## In$_5$Ga$_3$Te$_3$Se$_5$ [Cm], -1% uniaxial strain along [010]
DFT (LDA) results
mean atomic volume: 28.6 Å³/atom

## TcN [Pm$\bar{3}$m]
vdW-DF2 results
mean atomic volume: 11.8 Å³/atom

## Sn$_2$Ge$_3$S$_2$Te$_3$ [Cm]
DFT (LDA) results
mean atomic volume: 25.0 Å³/atom

## HfZr2Ni3Al3 [Amm2], +3% biaxial strain in the (001) plane
DFT-PBE results
mean atomic volume: 16.5 Å³/atom

## BaSrZrSnO6 [P42/m]
MACE-MPA-0 (machine-learned potential) results
mean atomic volume: 14.6 Å³/atom

## In2Si2O7 [C2/m]
DFT-r2SCAN results
mean atomic volume: 12.0 Å³/atom
experimental value: volume 11.89 Å³/atom (300 K, diffraction)

## Cu$_2$HgSiTe$_4$ [Fmm2]
DFT-r2SCAN results
mean atomic volume: 28.0 Å³/atom

## Mg4HgTe5 [Imm2]
PET-MAD-S 1.6+D3(BJ) (machine-learned potential) results
mean atomic volume: 33.4 Å³/atom

## InScN$_2$ [P$\bar{4}$m2]
DFT (LDA) results
mean atomic volume: 14.6 Å³/atom

## InGaAlP$_3$ [Imm2]
DFT-PBEsol results
mean atomic volume: 21.9 Å³/atom

## AlSb [P6$_3$/mmc]
PET-OMAD-S (machine-learned potential) results
mean atomic volume: 23.1 Å³/atom
experimental value: AlSb (F-43m): volume 28.86 Å³/atom (diffraction)

## Hf$_2$Zr [P$\bar{3}$m1], at 1 GPa
DFT-PBE results
mean atomic volume: 22.6 Å³/atom